Computed values

PtSeO4 (#63), under 7.5 GPa pressure by optB88-vdW (remark: doubtful) -> directionally averaged hole effective mass (harmonic mean) 1.813 m_0
HfNiGe2 (#31), under biaxial strain of -3% in the (100) plane by WC -> mean density of states in a window of roughly ±0.2 eV centred on EF 0.384 states/eV per atom
Ru3GaGe2 (#194) by HSE -> mean density of states in a window of roughly ±0.4 eV centred on EF 0.684 states/eV per atom
PtCu3 (Pm-3m) by GGA-PBEsol -> mean density of states in a window of roughly ±0.2 eV centred on EF 0.488 states/eV per atom, average electron speed at the Fermi level 5.543 10⁵ m/s
YCuSi (#129) by AM05 -> atomic volume 18 A^3/atom [measured: YCuSi (P63/mmc): volume 18.49 Å³/atom (diffraction)]
CdBi2S4 (#166) by LDA (remark: without LO-TO splitting) -> highest phonon wavenumber at q = 0 (without LO–TO splitting) 278 cm^-1
Ir3Co2 (#65) by AM05 -> calculated band gap 0.0 eV
211 MAX phase V2AlC by HSE (remark: doubtful: it includes the strain energy of another functional's geometry) -> enthalpy of formation -0.6 eV atom⁻¹ [measured: formation enthalpy -188 kJ/mol (give or take 0.037, at 298 K, from a reaction's equilibrium temperature)]